1. 2H-tungsten diselenide: LDA (remark: without LO-TO splitting) top zone-centre optical mode 310 1/cm; vs experiment: highest zone-centre phonon 310 cm⁻¹ (resonant Raman scattering)
2. B4AsSb3 (Amm2): PBEsol D_calc 5.998 g/cm^3, mean NN distance 2.166 angstrom, a-axis lattice constant 3.616 angstrom, unit-cell edge length b 7.233 angstrom, c lattice constant 10.24 angstrom, average B-site bond length (4 nearest neighbors) 2.216 angstrom
3. ZrPCl (P3m1), (0001) plane strained biaxially by -1.6%: LDA average volume per atom 21.4 Å^3/atom
4. Cd2PCl, sheet, +1.6% uniaxial strain in its plane, at right angles to a shortest lattice vector: MS2 (remark: doubtful) ionization potential 4.49 eV
5. Zn6S3SeTe2 (P3m1), (0001) plane strained biaxially by +1.6%: MACE-MPA-0+D3(BJ) (machine-learned potential) average volume per atom 23.3 Å^3/atom
6. lanthanum yttrium platinum silicide (LaYPt4Si4) (Cmmm): PET-OMAD-S (machine-learned potential) formation enthalpy -1.07 eV/atom
7. GeBi2In2Te7 (P-3m1): rVV10 (remark: without LO-TO splitting) top zone-centre optical mode 141 1/cm
8. face-centered cubic gold: PBE average volume per atom 18.0 Å^3/atom; vs experiment: volume 16.96 Å³/atom (diffraction)
9. As3SbSeTe5 (Cm): PBE average As-site bond length (6 nearest neighbors) 2.922 angstrom
10. ZnN2H4S (P21): LDA (remark: doubtful: it includes the strain energy of another functional's geometry) formation enthalpy -0.51 eV/atom
11. Si5C4Ge (R3m): PBEsol average volume per atom 12.2 Å^3/atom
12. L11 NiCu: AM05 (remark: doubtful: it includes the strain energy of another functional's geometry) formation enthalpy 0.03 eV/atom
13. hafnium tin sulfide (HfSnS4) (P-3m1): PBE+D3(BJ) (remark: without LO-TO splitting) top zone-centre optical mode 356 1/cm
14. intermetallic Mn2AuAl (P4/mmm), in the Mn2AuZn lattice: PBE magnetic moment per atom 0.00 μ_B/atom
15. In4Te2SeS (I-4m2): PET-MAD-S 1.6 (machine-learned potential) average volume per atom 27.1 Å^3/atom
16. indium scandium aluminum nitride (InScAl2N4) (Pmm2): PET-MAD-S 1.6 (machine-learned potential) average volume per atom 11.8 Å^3/atom
17. iron(II) chloride (C2/m), in the MnCl2 lattice: revPBE (remark: doubtful) DOS within ~0.4 eV of E_F 0.870 states/eV per atom
18. β-SbO2 (C2/c): PBEsol theoretical lowest direct bandgap 2.354 eV; vs experiment: SbO2 (Pna21): band gap 3.26 eV (powder, UV-vis absorption at room temperature)
19. copper iodide, sheet, uniaxial strain of +3% in the sheet plane, transverse to the shortest primitive vector, no Poisson relaxation: PBE mean NN distance 2.680 angstrom, vertical distance between the top and bottom atoms 3.362 angstrom, minimum first-shell distance around I 2.680 angstrom, largest I–ligand distance in the first coordination shell 2.686 angstrom
20. chromium tantalum niobium nitride (CrTaNb4N6) (P3m1), in the TiTaNb4N6 lattice: PBEsol DOS within ~0.4 eV of E_F 0.298 states/eV per atom, spin polarization near E_F 31.77 %, largest atomic spin magnetic moment 0.606 μ_B
21. Na4Br3Cl (Pm-3m): revPBE electron effective mass m* 0.35 mₑ
22. indium aluminum antimonide (InAl2Sb3) (P3m1), in the InGa2Sb3 lattice: PBEsol theoretical lowest direct bandgap 0.441 eV
23. Pd2Ni2SiGe3 (Pm), (001) plane strained biaxially by +3.6%: PBE average volume per atom 15.2 Å^3/atom
24. thallium scandium telluride (TlScTe2) (P4/mmm): PBE average band velocity magnitude at E_F 3.757 10⁵ m/s, elastic tensor component C11 46.53 GPa, elastic tensor component C12 56.70 GPa, elastic tensor component C13 25.63 GPa, elastic tensor component C33 84.93 GPa, elastic tensor component C44 -4.62 GPa